Calculated properties

Within DFT-r2SCAN, GaTiTe (P4/nmm) is found to have a formation energy of -0.54 eV/atom.
tetragonal Sr₄Ti₃GeO₁₂ (P4/mnc) was studied in DFT-r2SCAN, where its bulk modulus equals 189 GPa.
Within DFT-HSE06, tetragonal Be₂OS (I4̄2d) is found to have a calculated band gap of 4.57 eV.
Within DFT-HSE06, Li5Ba6Cu5MgGe4Si2S24 (P2) is found to have a calculated band gap of 2.11 eV.
Within DFT-r2SCAN, the (110) surface plane of monoclinic Cs₂BaSrSi₂Te₆ (C2) is found to have a surface energy of 0.26 J/m2.
Within DFT-r2SCAN, SrLaSc3RuSn2 (P4mm) (remark: the magnetic order is undecided) is found to have a largest atomic moment of 0.21 μB, a magnetisation of 0.04 T, a size of the spin polarisation at Fermi level of 1 % and a lead of parallel spins over the best other order of 1 meV per magnetic atom.
The (210) surface plane of tetragonal MgPdTeO₆ (P4₂nm) was studied in DFT-r2SCAN (remark: may be polar), where its surface energy equals 1.50 J/m2.
Ag3Al5S9 (P21) was studied in r2SCAN+rVV10, where its formation energy equals -0.95 eV/atom.
hexagonal Lu₂RuAl₃ (P6₃/mmc) was studied in DFT-r2SCAN, where its net magnetic moment equals 0.00 μB/atom.
Experiment gives MoTe2 (P21/m) a formation enthalpy of -84 kJ/mol (powder, 298.15 K, quoted from O'Hare and Hope). Within r2SCAN+rVV10, hexagonal molybdenum(IV) telluride (P6̄2c) is found to have a formation energy of -0.29 eV/atom.
orthorhombic Ta₄AsSe (Pmma) was studied in r2SCAN+rVV10, where its density equals 13.37 g/cm³, its energy above competing phases equals 37 meV/atom, its cohesive energy equals 7.01 eV/atom and its states at Fermi level equals 0.33 per eV per atom.
type-I clathrate Ge₁₅P₈Te₄ was studied in DFT-PBEsol, where its calculated least direct gap equals 0.56 eV.
When FeMoO4 (phase not stated) is measured, the formation enthalpy is -1075 kJ/mol, or -1.8569 eV/atom (298 K). Within DFT-HSE06, cubic ferrous molybdate (P4̄3m) is found to have a formation energy of -1.79 eV/atom.
monoclinic bismuth tin oxide (Cc) was studied in DFT-r2SCAN, where its density equals 8.25 g/cm³, its energy above competing phases equals -31 meV/atom and its cohesive energy equals 4.45 eV/atom.
Within r2SCANh, Sr16Ti6IrTaO32 (P-1) is found to have a formation energy of -3.23 eV/atom.
Ba6TaIn3P8 (P1) was studied in a learned potential, on a structure that the potential relaxed and DFT didn't, where its volume by a learned potential, on a structure that it relaxed and DFT didn't equals 29.02 Å³ per atom, its formation energy by a learned potential, on a structure that it relaxed and DFT didn't equals -0.935 eV per atom and its energy above rivals by a learned potential, on a structure that it relaxed and DFT didn't equals 100 meV per atom.
As measured, HfO2 (P21/c) has a volume of 11.53 Å³/atom (diffraction). baddeleyite-type hafnium(IV) oxide was studied in r2SCAN+rVV10, where its volume equals 11.4 Å³/atom.
Within DFT-r2SCAN, monoclinic Cs₂₀As₄PoS₁₅F₈ (Cm) is found to have a volume of 36.8 Å³/atom.
orthorhombic RbZr₂SeS₃ (Cmcm) was studied in r2SCAN+rVV10, where its shear modulus equals 22 GPa and its Young's modulus equals 54 GPa.
Within DFT-r2SCAN, hexagonal Co₅Si₃ (P6₃/mcm) is found to have a bulk modulus of 197 GPa.
Within r2SCAN+rVV10, cubic Sr₂MnGeO₆ (Fm3̄m) is found to have a lead of parallel spins over the best other order of -19 meV per magnetic atom.
Measurements on CoBe (Pm-3m) find a volume of 8.85 Å³/atom (diffraction). Within DFT-r2SCAN, B2 CoBe is found to have a volume of 8.5 Å³/atom.
Within r2SCAN+rVV10, monoclinic HfNF (P2₁/m) is found to have a net magnetic moment of 0.00 μB/atom.
monoclinic Hf₄Nb₂Pt₆In₄SnSb (C2) was studied in DFT-r2SCAN, where its net magnetic moment equals 0.00 μB/atom.